DFT results

When Al4Pt2MoTi (Pmmm, orthorhombic) is calculated with BEEF-vdW, the volume is 15.3 Å³ per atom.
We ran PBEsol on ZnNaRb2F6 (Fm-3m, cubic) and found that its volume is 15.0 Å³ per atom.
We ran vdW-DF3-opt1 on AlN (Fm-3m) (+1% biaxial strain in the (001) plane) and found that its volume is 8.4 Å³ per atom. When unstrained AlN (P63mc) is measured, the volume is 10.43 Å³/atom (diffraction).
We ran HISS on Ta5Al (Cmmm) and found that its volume is 17.7 Å³ per atom.
When Ge2SnS2Te (P3m1) is calculated with r2SCAN, the volume is 25.1 Å³ per atom.
When HfRh2Ga (I4/mmm) is calculated with r2SCAN, the volume is 15.3 Å³ per atom.
When BaSb2As2O11 (R-3m) is calculated with r2SCAN, the volume is 15.4 Å³ per atom.
We ran r2SCAN on Li2GeF6 (P-31m, trigonal) and found that its volume is 9.6 Å³ per atom. Experiment gives Li2GeF6 (P321) a volume of 10.48 Å³/atom (diffraction).
We ran MACE-MPA-0 (machine-learned potential) on In5PSb4 (R3m, rhombohedral) ((0001) plane strained biaxially by -3%) and found that its volume is 32.7 Å³ per atom.
We ran PBEsol on ZnS (I4/m, tetragonal) and found that its volume is 22.9 Å³ per atom. When ZnS (4-layer polytype, P63mc) is measured, the volume is 19.81 Å³/atom (diffraction).
We ran r2SCAN on AgF2 (P2_1/c, monoclinic) and found that its volume is 14.7 Å³ per atom. Measurements on AgF2 (Pbca) find a volume of 13.59 Å³/atom (diffraction).
When InAgCa2 (P4/mmm, tetragonal) is calculated with PET-OMat-S (machine-learned potential), the volume is 27.2 Å³ per atom.
When scheelite HfGeO4 (under uniaxial strain of -1.2% in the [100] direction) is calculated with PBEsol, the volume is 10.2 Å³ per atom. In experiments on unstrained HfGeO4 (I41/a), the volume is 10.34 Å³/atom (diffraction).
We ran LDA on CuPtSn8 (C222) and found that its volume is 22.9 Å³ per atom.
When Al6As5Sb (P3m1, trigonal) ((0001) plane strained biaxially by +1.5%) is calculated with PBEsol, the volume is 24.5 Å³ per atom.
When PbGa2Br6 (R3, rhombohedral) is calculated with rVV10, the volume is 33.2 Å³ per atom.